First-principles data

Sr2ScRuO6 in P4/mmm (P4/mmm order with 33% unlike pairs) was studied in SevenNet-0 (machine-learned potential), where its cell volume per atom equals 13.2 Å³ per atom. Tb2O2S in I4/mmm was studied in SevenNet-l3i5 (machine-learned potential), where its cell volume per atom equals 17.4 Å³ per atom. GeI3 in R-3, rhombohedral was studied in rev-vdW-DF2, where its cell volume per atom equals 42.4 Å³ per atom. Within DFT (PBEsol), WAg in Pm-3m (at 6 GPa) is found to have a cell volume per atom of 15.6 Å³ per atom. Within PET-OMAD-S (machine-learned potential), CoNiAl12 in P-1, triclinic (uniaxial strain ∥ [001]: +2.4%) is found to have a cell volume per atom of 15.3 Å³ per atom. Within PET-MAD-S 1.6 (machine-learned potential), Sc2Ru4GaTl in P4/mmm is found to have a cell volume per atom of 15.8 Å³ per atom. CBrN in Pmmn was studied in r²SCAN+D3(BJ), where its cell volume per atom equals 21.8 Å³ per atom. In experiments on VS (P63/mmc) at ambient pressure, the volume is 14.21 Å³/atom (diffraction). Within vdW-DF3-opt1, NiAs-type VS in P6_3/mmc, hexagonal (pressurized to 5 GPa) is found to have a cell volume per atom of 12.6 Å³ per atom. Within MS0, Nb2Mo5 in R-3m, rhombohedral is found to have a cell volume per atom of 16.1 Å³ per atom. Cu7Ge in Fm-3m, cubic was studied in PET-OMat-S (machine-learned potential), where its cell volume per atom equals 12.3 Å³ per atom. Within DFT (PBEsol), Pb4SnS3Se2 in I4/mmm, tetragonal (under biaxial strain of +1.2% in the (110) plane) is found to have a cell volume per atom of 27.0 Å³ per atom. Within DFT (r2SCAN), Y3Hg2Al7 in R-3m is found to have a cell volume per atom of 20.1 Å³ per atom.